Computed values

optB88-vdW gives chalcopyrite zinc germanium phosphide a cell volume per atom of 20.5 Å3/atom. Measurements on it find a volume of 20.05 Å³/atom (diffraction). r2SCANh gives seligmannite (AsCuPbS3) (with r2SCAN cell and atomic positions) a calculated direct gap E_g^dir of 1.65 eV. In experiments on it, the band gap is 1.33 eV (295 K). r2SCAN0 gives C14 TiCr2 (space group P63/mmc) an a of 5.529 Å and a cell parameter along the c axis of 7.724 Å. Experimentally, TiCr2 (P63/mmc) has a = 4.9, c = 7.927 Å (hexagonal, high-temperature form). r2SCAN gives CsSbSe2 (space group P2_1/c) a cohesive energy of 2.92 eV/atom.